{"compound": "monoclinic Ba7(CN2)3F8", "space_group": "#12", "method": "r2SCAN", "remark": "without LO-TO splitting", "highest zone-center phonon frequency [cm⁻¹]": 2033}
{"compound": "tetragonal Ag2MgI4", "space_group": "#121", "method": "r2SCAN+rVV10", "remark": "without LO-TO splitting", "highest zone-center phonon frequency [cm⁻¹]": 259}
{"compound": "monoclinic BiBr (bismuth monobromide)", "space_group": "#12", "method": "r2SCAN+rVV10", "remark": "without LO-TO splitting", "highest zone-center phonon frequency [cm⁻¹]": 145}
{"compound": "orthorhombic KBaVO4", "space_group": "#62", "method": "r2SCAN", "remark": "without LO-TO splitting", "highest zone-center phonon frequency [cm⁻¹]": 898}
{"compound": "Sr3B2N4", "space_group": "Pm-3m", "method": "r2SCAN", "remark": "without LO-TO splitting", "highest zone-center phonon frequency [cm⁻¹]": 1747}
{"compound": "monoclinic Na2TiO3", "space_group": "#12", "method": "r2SCAN", "remark": "without LO-TO splitting", "highest zone-center phonon frequency [cm⁻¹]": 632}
{"compound": "trigonal K2GeF6 (potassium fluorogermanate)", "space_group": "#164", "expt.": "highest zone-centre phonon = 630 cm⁻¹ (powder, Raman)", "method": "r2SCAN+rVV10", "remark": "without LO-TO splitting", "highest zone-center phonon frequency [cm⁻¹]": 617}
{"compound": "cubic BiSbO3", "space_group": "#216", "method": "r2SCAN+rVV10", "remark": "without LO-TO splitting", "highest zone-center phonon frequency [cm⁻¹]": 690}
{"compound": "monoclinic HgV2O6 (mercury(II) metavanadate)", "space_group": "#12", "method": "r2SCAN+D4", "remark": "without LO-TO splitting", "highest zone-center phonon frequency [cm⁻¹]": 954}
{"compound": "Li2ZnAl2O5", "space_group": "P21", "method": "r2SCAN", "remark": "without LO-TO splitting", "highest zone-center phonon frequency [cm⁻¹]": 839}
{"compound": "hexagonal LiF (lithium fluoride)", "space_group": "#186", "expt.": "LiF (Fm-3m): highest zone-centre phonon = 305.2 cm⁻¹", "method": "r2SCAN", "remark": "without LO-TO splitting", "highest zone-center phonon frequency [cm⁻¹]": 641}
{"compound": "tetragonal Ag2PbBr4", "space_group": "#139", "method": "r2SCAN", "remark": "without LO-TO splitting", "highest zone-center phonon frequency [cm⁻¹]": 116}
{"compound": "rhombohedral PrZr3F15", "space_group": "#160", "method": "r2SCAN", "remark": "without LO-TO splitting", "highest zone-center phonon frequency [cm⁻¹]": 653}
{"compound": "tetragonal cesium tin tribromide", "method": "r2SCAN", "remark": "without LO-TO splitting", "highest zone-center phonon frequency [cm⁻¹]": 149}
{"compound": "KSrTaO4", "space_group": "P4/nmm", "method": "r2SCAN", "remark": "without LO-TO splitting", "highest zone-center phonon frequency [cm⁻¹]": 800}
{"compound": "calcite-type gallium borate", "method": "HSE06", "remark": "without LO-TO splitting", "highest zone-center phonon frequency [cm⁻¹]": 1270}